Computed values

| compound | symmetry | case | theory | remark | result | measured |
|---|---|---|---|---|---|---|
| tetragonal ScTaAu8 | P4/m | - | LAK | - | N(E) within ~0.4 eV of EF 0.372 states/eV per atom | - |
| orthorhombic ZnAlGaO4 | Imma | - | r2SCAN+D4 | - | formation energy from the elements -2.50 eV per atom | - |
| rhombohedral KCu2BiCl6 | R-3 | - | M08-HX | - | computed bandgap energy 6.57 eV | - |
| scheelite-type LuVO4 | - | (110)-plane biaxial strain: +2.4% | HSE06 | - | computed bandgap energy 4.06 eV | LuVO4 (I41/amd): optical gap 3.76 eV (at an unstated temperature, by optical absorption, on a single crystal) |
| FePt3B2 | Fmm2 | - | HISS | - | magnetic moment 0.61 Bohr magnetons per atom | - |
| rhombohedral Cu3VS3Se | R3m | - | PBEsol | - | computed smallest direct gap 1.351 eV | - |
| cubic NbMn4In | F-43m | - | HSE06 | - | N(E) within ~0.2 eV of EF 0.045 states/eV per atom; spin polarization ratio near the Fermi energy 74.80 %; maximum atom-resolved spin moment 4.149 μ_B | - |
| orthorhombic BeSiN2 | Pna21 | -0.8% biaxial strain in the (001) plane | r2SCAN | - | static dielectric constant 8.3 | - |
| orthorhombic HgZnSe2 | Pmn2_1 | - | PET-OMAD-S (machine-learned potential) | - | lowest optical phonon frequency at Γ (imaginary shown as negative) 20.32 cm⁻¹; κl,avg (300 K) 1.161 W m⁻¹ K⁻¹; mean κ_lat of the monoisotopic crystal at T = 300 K 1.169 W m⁻¹ K⁻¹ | - |
| tetragonal La5YAu4Cd2 | I4mm | - | MACE-MPA-0 (machine-learned potential) | - | second-order elastic constant C44 16.95 GPa; polycrystalline Poisson's ratio ν (Hill average) 0.366; vL (polycrystal) 2.971 km s⁻¹; transverse wave speed cT in a polycrystalline solid 1.367 km s⁻¹; Debye temperature from elastic constants 151.8 K | - |
| tetragonal Ba2Eu2InGa3Al4 | I4mm | - | r2SCAN | - | transverse wave speed cT in a polycrystalline solid 2.133 km s⁻¹; Debye temperature from elastic constants 234.3 K | - |
| tetragonal BaCdTiSe4 | P4/nbm | keeping the BaZnTiSe4 lattice | DD-r2SCANH | - | computed smallest direct gap 3.178 eV | - |
| tetragonal AlBN2 | P-4m2 | (110) biaxial strain, ε∥ = +1.5%, ε⊥ = 0 | HSE06 | - | computed smallest direct gap 4.430 eV | - |
| orthorhombic Pb7HgTe8 | Pmmm | - | PET-OMAD-S (machine-learned potential) | - | formation energy from the elements -0.32 eV per atom | - |
| monoclinic AgZnGaSe3 | Cm | - | LDA | - | cell volume per atom 23.1 Å^3/atom | - |
| rhombohedral RbAlIn2I6 | R3 | - | r2SCAN | doubtful | electron effective mass 2.00 mₑ | - |
| cubic TiV2 | Fd-3m | - | r2SCAN+rVV10 | - | cell volume per atom 14.8 Å^3/atom | - |
| L12 CrPt3 | Pm-3m | +1.5% biaxial strain in the (001) plane | LDA | - | lowest optical phonon frequency at Γ (imaginary shown as negative) 114.4 cm⁻¹ | - |
| orthorhombic LuSc2InGaN5 | Imm2 | - | PBEsol | doubtful: the cell and its end members may not have kept one structure | alloy formation enthalpy from the Imm2 parent compounds Sc3InGaN5 and Lu3InGaN5 14.76 meV/atom | - |
| orthorhombic SnGe2Si5 | Pmm2 | (100) biaxial strain, ε∥ = -3.6%, ε⊥ = 0 | LDA | without LO-TO splitting | top zone-centre optical mode 513 cm⁻¹ | - |
| tetragonal Ta2VMoGa2 | P-4m2 | keeping the Hf2VMoGa2 lattice | HSE06 | - | lowest optical phonon frequency at Γ (imaginary shown as negative) 40.96 cm⁻¹ | - |
| cubic InNiBi | F-43m | - | PET-OMat-S (machine-learned potential) | - | cell volume per atom 22.3 Å^3/atom | - |
| CoPtF6 | R-3 | +0.8% biaxial strain in the (10-10) plane | r2SCAN+rVV10 | - | magnetic moment 0.38 Bohr magnetons per atom | - |
| TlCdInI5Br | P1 | - | HSE06 | - | computed bandgap energy 2.47 eV | - |